Calculated properties

When CsScCl₄ (#137) ((001) plane strained biaxially by +2%) is calculated with rev-vdW-DF2, the hole mass (harmonic mean over directions) is 2.130 m_e.
When WAg (#65) is calculated with r2SCAN, the density of states within about 0.2 eV of the Fermi level is 0.653 states/eV per atom and the mean Fermi velocity is 5.968 10⁵ m/s.
When Sn₃GeSe₄ (#74) is calculated with WC (remark: doubtful: it includes the strain energy of another functional's geometry), the energy relative to the P4/mmm order is 17.02 meV/atom.
When SnGeSe2 (P4mm) is calculated with rVV10, the volume is 27.4 Å³/atom.
When RbCaInP₂ (#115) ((001) plane strained biaxially by +1.2%) is calculated with PBE, the energy relative to the unstrained cell is 1.829 meV/atom and the mean in-plane stress, positive in tension is 0.676 GPa.
We ran PBE on Y₂BiNbO₇ (#74) and found that its hole mass (harmonic mean over directions) is 2.499 m_e.
We ran PBEsol on CoPd₃GeSi₃ (#6) and found that its mean distance from the Pd site to its 10 nearest neighbours is 2.644 Å.
We ran PBEsol on NaTlIn₂C₂ (#187) and found that its lattice constant a is 3.720 Å, its lattice constant c is 9.896 Å, its density is 6.736 g/cm³ and its mean distance to the nearest neighbour is 2.502 Å.
When Ti3Cu2Al2 (I4mm) (-3% biaxial strain in the (001) plane) is calculated with EAM (force field) (remark: doubtful: it relaxed to a cell whose proportions differ from the given one's by over 8%), the energy relative to the unstrained cell is 7.185 meV/atom and the mean in-plane stress, positive in tension is -2.764 GPa.
We ran vdW-DF-C09 on TiCl3 (P-31m) (on the lattice of ZrCl3) and found that its density of states at the Fermi level is 0.682 states/eV per atom, its spin polarisation near the Fermi level is 100 % and its largest spin moment on one atom is 0.923 μB.
When Hf₃GeO₈ (#115) is calculated with r2SCAN (remark: doubtful: it includes the strain energy of another functional's geometry), the formation energy is -3.22 eV/atom.
When SnSi4C3Ge2 (P3m1) (at 10 GPa) is calculated with GFN1-xTB (tight binding), the volume is 14.9 Å³/atom.
We ran PBE on Zn3CdF8 (Pm-3m) and found that its volume is 11.6 Å³/atom.
In the lab, CaBe2Ge2 (P4/nmm) shows a volume of 16.03 Å³/atom (diffraction). When CaBe2Ge2 (P4/nmm) is calculated with WC, the volume is 15.7 Å³/atom.
We ran r2SCAN on Sn₂SiGeS₄Se₄ (#5) and found that its mean distance from the Si site to its 4 nearest neighbours is 2.203 Å.
We ran PBEsol+D3 on AlBiO3 (R-3) (remark: doubtful: it relaxed to a cell whose proportions differ from the given one's by over 8%) and found that its volume is 13.1 Å³/atom.